DFT-r2SCAN predicts that rhombohedral LiYTe2 (lithium yttrium telluride) (space group R-3m) has an average volume per atom of 29.0 A^3/atom.

DFT-r2SCAN gives Ga2AlN2P (space group Imm2) (+0.5% biaxial strain in the (100) plane) a strain energy per atom of 0.682 meV per atom and an avg. in-plane stress (+ = tension) of 1.690 GPa.

PBEsol+D3(BJ) predicts that antifluorite Mg2Si (-1.5% isotropic strain within the (110) plane) (remark: without LO-TO splitting) has a maximum zone-center phonon frequency (no LO-TO splitting) of 325 cm⁻¹. As measured, unstrained Mg2Si (Fm-3m) has a highest zone-centre phonon of 266.9 cm⁻¹ (300 K, infrared-active TO mode).

DFT-HSE06 gives orthorhombic SrN6 (strontium nitride) (space group Fddd) a longest Sr–neighbour distance in the first coordination sphere of 2.734 Å.

rVV10 predicts that hexagonal YHBr2 (space group P63/mmc) (-1.2% isotropic strain within the (0001) plane) has a lowest optical-branch frequency at the BZ center (negative for an imaginary mode) of 19.90 cm⁻¹.

DFT-HSE06 gives tetragonal Ba2HfSe4 (barium hafnium selenide) (space group I4/mmm) (+1.5% isotropic strain within the (001) plane) a computed Eg (direct) of 1.415 eV, a strain energy per atom of 4.636 meV per atom and an avg. in-plane stress (+ = tension) of 1.529 GPa.

PET-OMAD-S (machine-learned potential) predicts that rhombohedral In3Se (indium selenide) (space group R-3m) has a formation enthalpy of -0.19 eV atom⁻¹.

rVV10 gives hexagonal SrMgAl4 intermetallic (space group P6/mmm) (uniaxial strain ∥ [11-20]: -2%) a computed band gap of 0.00 eV.

DFT-PBEsol predicts that Lu2InGe (space group Amm2) (remark: without LO-TO splitting) has a maximum zone-center phonon frequency (no LO-TO splitting) of 189 cm⁻¹.

PET-MAD-S 1.6 (machine-learned potential) gives trigonal RaSr2Se3 (radium strontium selenide) (space group P-3m1) an elastic tensor component C44 of 32.51 GPa, an isotropic Poisson ratio (VRH) of 0.237, a polycrystalline longitudinal sound velocity of 3.757 km s⁻¹, an isotropic aggregate VS of 2.206 km s⁻¹ and a Debye temperature from elastic constants of 225.2 K.

DFT-r2SCAN gives PdNi2Al (space group P4/mmm) (-1.5% uniaxial strain along [001], other dimensions held) a lowest optical-branch frequency at the BZ center (negative for an imaginary mode) of 160.1 cm⁻¹.

DFT-r2SCAN gives W2PtPd3 (space group Pmm2) a DOS near EF (about ±0.2 eV) of 0.538 states/eV per atom.

MACE-MPA-0 (machine-learned potential) gives tetragonal FeNiCu2 intermetallic (space group I-4m2) a formation enthalpy of 0.05 eV atom⁻¹.

DFT-PBEsol gives orthorhombic Sr2GaSn intermetallic (space group Amm2) a lowest optical-branch frequency at the BZ center (negative for an imaginary mode) of 83.03 cm⁻¹.

MACE-MPA-0 (machine-learned potential) predicts that rhombohedral SrSb2Sc2O7 (space group R32) has an average volume per atom of 19.7 A^3/atom.

DFT-HSE06 predicts that tetragonal LiAgZnSiSe4 (space group I-4) has a computed band gap of 2.10 eV.

PET-OMat-S (machine-learned potential) predicts that rhombohedral Sc6AlN7 (scandium aluminum nitride) (space group R-3) has a lowest optical-branch frequency at the BZ center (negative for an imaginary mode) of 197.9 cm⁻¹, an average κL at 300 K of 11.30 W m-1 K-1, a phonon thermal conductivity κph in the plane normal to c at 300 K of 11.20 W m-1 K-1, a κL,c(300 K) of 11.49 W m-1 K-1 and a direction-averaged lattice contribution to the thermal conductivity at 300 K with every element isotopically pure of 11.30 W m-1 K-1.

rigid-ion Morse (force field) predicts that cubic BaTiO3 has an average volume per atom of 12.8 A^3/atom. Experiment gives it a volume of 13.61 Å³/atom (diffraction).

DFT-PBEsol gives LiBaGaBi2 (space group I-4m2) a DOS near EF (about ±0.2 eV) of 0.177 states/eV per atom.

DFT-r2SCAN predicts that ZrSn2GeO8 (space group I-4) (remark: doubtful) has a hole conductivity effective mass (directional harmonic mean) of 3.054 m0.

DFT-r2SCAN predicts that hexagonal WPt3 intermetallic (space group P63/mmc) has a calculated density of 20.90 g/cm³, an avg. NN distance rNN of 2.700 Å, a unit cell dimension a of 5.526 Å, a unit cell dimension c of 4.622 Å and a mean bond length between the Pt site and its 12 nearest neighbours of 2.790 Å.

DFT-PBEsol predicts that tetragonal MoAg8 intermetallic (space group I4/mmm) has an isotropic aggregate VS of 1.689 km s⁻¹ and a Debye temperature from elastic constants of 221.9 K.

HSEsol gives rhombohedral MoZn3Ga3 intermetallic (space group R-3m) a computed band gap of 0.00 eV.

DFT-HSE06 gives rhombohedral MgSe (magnesium selenide) (space group R3m) an average volume per atom of 26.3 A^3/atom.